* Ca₃Cu₂O₅(010) slab (No. 71), 5.7 Å thick film: optPBE-vdW (remark: doubtful: it includes the strain energy of another functional's geometry) γ_surf 1.24 J/m²
* Al2GaPAs2 (Imm2), (010) surface, 17.8 Å film: HSE06@PBE ionisation energy 5.66 eV
* MgYCo3Cu (R3m): DFT-PBEsol average volume per atom 14.0 Å^3/atom
* FeIr₄Zn(101) slab (No. 123), 10.5 Å thick film: DFT (r2SCAN) (remark: not the ground state) magnetization M 0.61 μ_B/atom
* Pb₂SnS₂Te (No. 156), neutral tin on the lead site (site 2 of 4), 36-atom simulation cell: DFT (r2SCAN) (remark: doubtful: the cells may differ in a second way, such as a distortion that only some of them made, so their differences needn't come from the stated change) theoretical widest band gap in the vicinity of the Fermi level 0.522 eV, theoretical gap between the highest occupied and lowest unoccupied levels 0.522 eV
* LaPd₂GeSb(110) slab (No. 129), 6.7 Å thick film: r²SCAN+SOC vacuum work function 4.04 eV
* Ti₃NbGe₈ (No. 21), neutral titanium monovacancy (site 2 of 2), 24-site supercell, all Δμ = 0 relative to the elemental phases: rev-vdW-DF2 (remark: doubtful: it includes the strain energy of another functional's geometry) E_f 2.84 eV
* Ti₂W(010) slab (No. 11), 4.5 Å thick film: DFT-PBEsol electronic density of states near the Fermi level (within about 0.2 eV) 1.555 states/eV per atom
* InSbSe₃ (No. 36), free-standing 2D crystal, 1-layer slab: SCAN theoretical direct band gap 1.285 eV; vs experimental value: bulk InSbSe3 (Pnma): band gap = 0.92 eV (optical measurement)
* SrMgSe2 (R-3m): PET-MAD-S 1.6 (machine-learned potential) Voigt–Reuss–Hill shear modulus 31.84 GPa, E_Hill 80.03 GPa, single-crystal elastic constant C11 91.29 GPa, single-crystal elastic constant C12 36.18 GPa, single-crystal elastic constant C13 35.07 GPa, single-crystal elastic constant C33 98.30 GPa
* Sn₂Si₂CGe₃ (No. 35): DFT-PBEsol electronic density of states near the Fermi level (within about 0.4 eV) 0.061 states/eV per atom
* PtS₂Cl₂ (No. 12), free-standing 2D crystal, 4L: HISS theoretical direct band gap 1.793 eV
* YScHf₂P₄ (No. 10), arsenic substituting for phosphorus (next to 3 Hf, 1 Sc and 2 Y), 1-in-16 replacement: r²SCAN+SOC (remark: doubtful: it includes the strain energy of another functional's geometry) substitution energy E_sub 0.42 eV
* Ca2Mg3Ag (P63/mmc), Hg substituting for Ag, 1 in 6: DFT (r2SCAN) a-axis lattice constant 6.101 Å, c lattice constant 9.677 Å, doped-site bond distance d_avg, averaged over the 6 nearest neighbours 3.002 Å, relative variation of the volume per atom 0.142 %
* KZnP(11-20) slab (No. 187), 12.1 Å thick film: TASK ionisation energy 3.50 eV
* AcHO₂(100) slab (No. 11), 4.3 Å thick film: hybrid DFT (HSE06) ionisation energy 5.40 eV
* Ba₂CaFeSe₆ (No. 12): hybrid DFT (HSE06) magnetization M 0.40 μ_B/atom
* Y₉Cu₂Pd₂₂Au₃ (No. 1), near configuration: DFT-PBEsol minimum distance between the two copper atoms 2.487 Å
* AgCuTl₂Cl₆ (No. 139): hybrid DFT (HSE06) electronic density of states near the Fermi level (within about 0.4 eV) 0.147 states/eV per atom
* Al₅P₃As₂ (No. 8), silicon substituting for phosphorus (site 2 of 3), 1-in-15 replacement: hybrid DFT (HSE06) theoretical widest band gap in the vicinity of the Fermi level 1.611 eV, theoretical gap between the highest occupied and lowest unoccupied levels 0.000 eV
* SrAu₂ZnGa (No. 119), indium substituting for gallium, 1-in-5 replacement: DFT (r2SCAN) substitution energy E_sub 0.08 eV
* Sc2S (P4/nmm), neutral Sc vacancy (5-fold site), 24-atom cell: DFT (r2SCAN) mean radial displacement of the defect's first coordination shell (positive outward) -0.008 Å, largest displacement magnitude among host-lattice atoms 0.090 Å
* BaLaNiBiO6 (Cm), Ge substituting for Bi, 1 in 4: hybrid DFT (HSE06) (remark: doubtful: it includes the strain energy of another functional's geometry) substitution energy E_sub -7.24 eV
* AcCd₂BiO₆ (No. 146), silver substituting for cadmium (site 2 of 2), 1-in-6 replacement: DFT-PBEsol (remark: doubtful: the moment doesn't fit the electron count, so bands are partly filled on this k-mesh) total spin moment per cell 1.121 μB, maximum spin magnetic moment on a single atom 0.409 μB
* Ga7N4P3 (R3m): DFT (r2SCAN) a-axis lattice constant 3.469 Å, c lattice constant 60.02 Å
* GeCu₂O₄ (No. 15), fluorine substituting for oxygen, 1-in-16 replacement: DFT (r2SCAN) (remark: doubtful) total spin moment per cell 0.025 μB, maximum spin magnetic moment on a single atom 0.664 μB
* Au (No. 12), substitutional platinum dopant (site 2 of 2), 1-in-27 replacement: DFT (r2SCAN) substitution energy E_sub 0.09 eV
* LuAlTa2O8 (P2): DFT-PBEsol enthalpy of formation -3.12 eV atom⁻¹
* wolframite InTaO₄, molybdenum substituting for tantalum, 1-in-4 replacement: DFT (r2SCAN) substitution energy E_sub 4.15 eV
* Fe₂Co₅Si (No. 55), neutral silicon on the iron site, 32-atom simulation cell: DFT (r2SCAN) mean radial displacement of the defect's first coordination shell (positive outward) -0.014 Å, largest displacement magnitude among host-lattice atoms 0.074 Å
* ScCuHfSe₄ (No. 74), cobalt substituting for copper, 1-in-4 replacement: hybrid DFT (HSE06) (remark: doubtful: it includes the strain energy of another functional's geometry) substitution energy E_sub 0.06 eV
* Sr2MgGa3Sn4 (C222), Sb substituting for Sn (site 1 of 3), 1 in 12: DFT (r2SCAN) electronic density of states near the Fermi level (within about 0.4 eV) 0.306 states/eV per atom